Calculated properties

CdAs2 [I4122] / DFT (PBEsol) / V/N 25 Å³ per atom
Ca2FeMoO6 [Fm-3m] / HSE06 hybrid DFT / maximum site-projected spin moment 0.009 μB [experiment: Ca2FeMoO6 (P21/c): ordered moment 4 μB (for Fe, neutron diffraction)]
chromous oxide (CrO) [P-62m] / r2SCAN meta-GGA (remark: not the ground state) / V/N 11 Å³ per atom
WPd2Pt intermetallic [I4/mmm], (001) plane strained biaxially by +3% / DFT (PBEsol) / V/N 15 Å³ per atom
Si5Ge6C [Pm], P = 3 GPa / HSE06 hybrid DFT / density of states N(E) averaged over approximately EF ± 0.4 eV 0.031 states/eV per atom
MnBeSe2 [I-42d] / PET-OMat-S (machine-learned potential) (remark: not the ground state; without LO-TO splitting) / top zone-centre optical mode 472 1/cm
MgIn2GeN4 [I-42m] / r2SCAN meta-GGA / V/N 14 Å³ per atom
cobalt copper oxide CoCuO4 [Cmmm], constrained to the IrCuO4 lattice / r2SCAN meta-GGA / longitudinal wave velocity of the polycrystalline aggregate 6.143 km s⁻¹ / transverse elastic wave velocity in the polycrystal 3.448 km s⁻¹ / elastic-constant Debye temperature TD 526.2 K
MgTlO6Br [P312] / DFT (PBEsol) / V/N 12 Å³ per atom
In2Ga2P2AsSb [C2] / HSE06 hybrid DFT (remark: doubtful: it includes the strain energy of another functional's geometry) / enthalpy of formation -0.3 eV per atom
Fe7Ni2 intermetallic [P-3m1], +3.6% (0001) biaxial strain, out-of-plane dimension fixed / DFT (PBEsol) / total magnetic moment per atom 2.2 μ_B/atom
WCo4Rh4 intermetallic [Cm], (100) plane strained biaxially by +1% / SevenNet-0 (machine-learned potential) / V/N 13 Å³ per atom
indium aluminum antimonide InAl2Sb3 [Imm2], [010], [100] shear strain component = +1.5% / PBE0@PBE / theoretical min. direct gap 1.974 eV
InAl4P4As [I-4] / PET-OMAD-S+D3(BJ) (machine-learned potential) / V/N 21 Å³ per atom
chalcopyrite CGSe [I-42d] / HSE06 hybrid DFT / cell parameter a 5.649 angstrom / length of lattice vector c 11.11 angstrom / theoretical density 5.457 g/cm^3 / mean nearest-neighbour (NN) spacing 2.430 angstrom / shortest bond length from Cu to its first coordination sphere 2.437 angstrom / longest Cu–X distance (X = first-shell neighbor) 2.437 angstrom [experiment: a = 5.607, c = 10.99 Å (chalcopyrite), density 5.57 g/cm³ (chalcopyrite, X-ray density, X-ray diffraction)]
Sc4BiSe3 [Pmmm], +2.4% uniaxial strain along [010], other dimensions held / DFT (PBEsol) / density of states N(E) averaged over approximately EF ± 0.2 eV 0.561 states/eV per atom / strain-induced change in total energy 6.347 meV atom⁻¹ / uniaxial stress σ (positive in tension) 3.982 GPa
AuCu2Mg intermetallic [I-4m2] / DFT (PBEsol) / density of states N(E) averaged over approximately EF ± 0.2 eV 0.305 states/eV per atom / average electron speed at the Fermi level 10.60 10⁵ m/s / Voigt–Reuss–Hill shear modulus 38.08 GPa / Young's modulus E in the Hill approximation 103.6 GPa / elastic stiffness coefficient c11 142.9 GPa / elastic stiffness coefficient c12 114.8 GPa
Pt3Ni5Ge3Si5 [Cm], at 3 GPa / r2SCAN meta-GGA / theoretical bandgap 0.0 eV
LaBiCu2O4 [P-3m1], on the lattice of LaYCu2O4 / GAM / electron effective mass 0.86 m_0
HfMoSi3C5 [P3m1] / r2SCAN meta-GGA / V/N 12 Å³ per atom
Ru3Ni2GeSi4 [Amm2] / r2SCAN meta-GGA / enthalpy of formation -0.4 eV per atom
Hf2Zr2S5Te3 [Pm] / rev-vdW-DF2 / density of states N(E) averaged over approximately EF ± 0.4 eV 0.188 states/eV per atom
Co5Ti6 intermetallic [Immm], constrained to the Co5Al6 lattice / HSEsol / density of states N(E) averaged over approximately EF ± 0.4 eV 0.654 states/eV per atom
NiRuCu3 [Imm2] / DFT (PBEsol) / density of states N(E) averaged over approximately EF ± 0.2 eV 0.920 states/eV per atom